DFT results

Q: What does PBE give for a (010)-oriented surface of SiO2 in Cc, monoclinic (slab thickness = 4.4 Å)?
A: The mean distance to the nearest neighbour is 1.640 Å, the distance between the film's outermost nuclei is 2.280 Å and the shortest distance between two atoms is 1.620 Å.

In experiments on bulk InSb (F-43m), the band gap is 0.16 eV.
Q: What does PBEsol give for a (110)-oriented surface of zinc-blende InSb in F-43m, cubic (slab thickness = 11.7 Å)?
A: The calculated smallest direct gap is 0.475 eV.

Q: What does r²SCAN give for a (001)-oriented surface of RuCo5 in P2/m, monoclinic (slab thickness = 12.4 Å) (remark: doubtful: it includes the strain energy of another functional's geometry)?
A: The surface energy is 2.49 J/m².

Q: What does PET-OMat-S (machine-learned potential) give for Li2AgSb in Cmcm, orthorhombic?
A: The shear modulus (Hill average) is 16.33 GPa and the Young's modulus (Hill average) is 41.50 GPa.